Simulation summary

* Nb in Fddd, -0.75% biaxial strain in the (010) plane: GFN1-xTB (tight binding) (remark: doubtful: it relaxed to a cell whose proportions differ from the given one's by over 8%) cell volume per atom 19.7 Å³/atom; vs measured: unstrained Nb (Im-3m): volume 18.07 Å³/atom (diffraction)
* orthorhombic RhTa in #63: DFT-r2SCAN cell volume per atom 16.0 Å³/atom
* orthorhombic Ga2InZn3Pd3Rh3 in #35, at p = 8 GPa: DFT-HSE06 cell volume per atom 13.8 Å³/atom
* rhombohedral ZnCd4Mg2S7 in #160: PET-MAD-S 1.6+D3(BJ) (machine-learned potential) cell volume per atom 23.3 Å³/atom
* cubic ordered Al0.75Ga0.25Te in #221: DFT-PBEsol cell volume per atom 24.2 Å³/atom
* orthorhombic GaSc2N3 in #71: CHGNet 0.3.0 (machine-learned potential) cell volume per atom 10.9 Å³/atom
* Zn3SnTe4 in I-42m: DFT-r2SCAN cell volume per atom 32.4 Å³/atom
* tetragonal AlB2N2P in #119, uniaxial strain ∥ [110]: -3%: PET-OMAD-S+D3(BJ) (machine-learned potential) cell volume per atom 9.1 Å³/atom
* hexagonal TaN in #194: DFT-r2SCAN cell volume per atom 10.6 Å³/atom; vs measured: volume 9.89 Å³/atom (diffraction)
* MnP-type VS, -0.5% equibiaxial strain in (001): vdW-DF2 cell volume per atom 15.1 Å³/atom; vs measured: unstrained VS (Pnma): volume 14.11 Å³/atom (diffraction)
* rhombohedral SnPbSSe in #166, -2% equibiaxial strain in (0001): PET-MAD-S 1.6 (machine-learned potential) cell volume per atom 26.7 Å³/atom
* rhombohedral Bi2SnTe4 in #166: r²SCAN+rVV10 cell volume per atom 34.1 Å³/atom
* rhombohedral SnTe in #166: rVV10 cell volume per atom 35.1 Å³/atom; vs measured: SnTe (Fm-3m): volume 31.45 Å³/atom (diffraction)
* triclinic Ga2IClBr4 in #1: rev-vdW-DF2 cell volume per atom 29.3 Å³/atom
* KNa2P in Immm: PET-OMat-S (machine-learned potential) cell volume per atom 24.0 Å³/atom
* Ta2GeC in P63/mmc: DFT (LDA) cell volume per atom 13.6 Å³/atom